DFT-r2SCAN gives orthorhombic perovskite ScLaO$_3$ (+3% uniaxial strain along [100]) a calculated smallest valence-to-conduction band gap at the same k-point of 4.412 eV. Experiment gives unstrained ScLaO3 (Pnma) a band gap of 6.0 eV (onset of optical conductivity). DFT-PBE gives trigonal ZnMgO$_2$ (P3m1, trigonal) (+3% biaxial strain in the (11-20) plane) a calculated smallest valence-to-conduction band gap at the same k-point of 1.611 eV. In the lab, ZnMgO2 (alloy, P63mc) shows a band gap of 4.5 eV (film). vdW-DF-cx gives trigonal ReWS$_4$ (P$\bar{3}$m1, trigonal) a formation energy from the elements of -0.9 eV per atom. rigid-ion Morse (force field) predicts that ZnTiO3 (Pna21) (remark: doubtful) has a min. optical phonon freq. at Γ (imag. as negative) of 58.85 cm-1.